Computed values

rhombohedral CsBe₂BO₃F₂ in R32; HSE06 hybrid DFT; computed direct band gap: 7.669 eV; vs lab value: optical gap = 8.23 eV (UV absorption edge)
WCr3O12 in Pm; r2SCAN+rVV10; computed direct band gap: 1.473 eV
monoclinic Si₃N₂P₂ in P2₁/m; r2SCAN+rVV10 (remark: doubtful: the gap is so narrow that the bands may be crossed or inverted); computed direct band gap: 0.321 eV
tetragonal LiOH in P4/nmm, +0.75% axial strain in the [100] direction; PBE+D3(BJ); computed direct band gap: 4.351 eV
Na2Bi2S3Se in Imm2, -1.2% uniaxial strain along [010]; HSE06@PBE; computed direct band gap: 1.220 eV
hexagonal ordered InSe₀.₅S₀.₅ in P6₃mc, at p = 4 GPa; PBE+D3(BJ); computed direct band gap: 0.796 eV
rhombohedral ordered Sc₀.₇₅Ga₀.₂₅N in R3̄m; HSE06+D3(BJ); computed direct band gap: 2.750 eV
LaBiLu2O6 in P-3m1; DFT-LDA; computed direct band gap: 1.744 eV